Simulation summary

Cs2GeF2Cl4 (space group #139), +3% biaxial strain in the (001) plane by r2SCAN → calculated band gap 3.81 eV
TaW2Nb2 (space group #139) by PBEsol → calculated band gap 0.00 eV
ordered In0.2Al0.8P0.8Sb0.2 (space group #160), -1.5% uniaxial strain along [11-20] by r2SCAN+D3(BJ)-ATM+SOC → calculated band gap 0.26 eV
SnPbSi2O8 (space group #10) by HSE06 → calculated band gap 2.53 eV
CsK4CuO2S (space group #123) by GW (G0W0@PBEsol) → calculated band gap 2.53 eV
ordered CdS0.75Se0.125Te0.125 (space group #160), +2% uniaxial strain along [0001], other dimensions held by r2SCAN (remark: doubtful: the gap is so narrow that the bands may be crossed or inverted) → calculated band gap 0.04 eV
LiSr2CuAs2 (space group #187) by HSE06 → calculated band gap 1.25 eV
zirconium monotelluride (space group #187), +0.75% uniaxial strain along [11-20] by HSE06 → calculated band gap 0.00 eV
MgCd3Te4 (space group P3m1) by optB86b-vdW → calculated band gap 0.89 eV
HfSi2O6 (space group #8), on the lattice of HfTi2O6 by LDA → calculated band gap 2.22 eV
Sr2AsBr (space group #166), +1.2% biaxial strain in the (0001) plane by HSE06 → calculated band gap 2.07 eV
Sb2Se (space group #129) by SCAN+rVV10 → calculated band gap 0.00 eV
Zr3S2Se4 (space group #164), +1% biaxial strain in the (0001) plane by HISS → calculated band gap 1.43 eV
dolomite-type BaB2SnO6 by HSE06 → calculated band gap 5.73 eV
ordered CdIn1.5Al0.5O4 (space group #166) by HSE06 → calculated band gap 2.71 eV
Os2O5 (space group #12) by HSE06 → calculated band gap 0.00 eV
strontium monoaluminate (space group #11) by r2SCAN0 → calculated band gap 7.50 eV [experiment: SrAl2O4 (P21): optical gap 6.5 eV (onset of fundamental absorption in VUV spectra)]
monoclinic SiAs (space group C2/m), at 1.5 GPa by HSE06+D3(BJ) → calculated band gap 0.94 eV [experiment: SiAs (C2/m) at ambient pressure: band gap 1.45 eV (powder, diffuse reflectance)]
RuPt2Zn (space group #119) by HSE06 → calculated band gap 0.00 eV
Rb2NaTa3O9 (space group #164) by HSE06 → calculated band gap 3.54 eV
orthorhombic tridymite (silicon(IV) oxide) (space group #20), -1% biaxial strain in the (001) plane by HSE06 → calculated band gap 7.42 eV [experiment: unstrained SiO2 (quartz, P3121): band gap 9.0 eV (approximate)]
ordered In0.5Al0.5P0.5Sb0.5 (space group #25) by HSE06 → calculated band gap 0.93 eV
LaYGeMoO8 (space group #82) by HSE06 → calculated band gap 4.02 eV
Fr3LuF6 (space group #87) by r2SCAN → calculated band gap 5.31 eV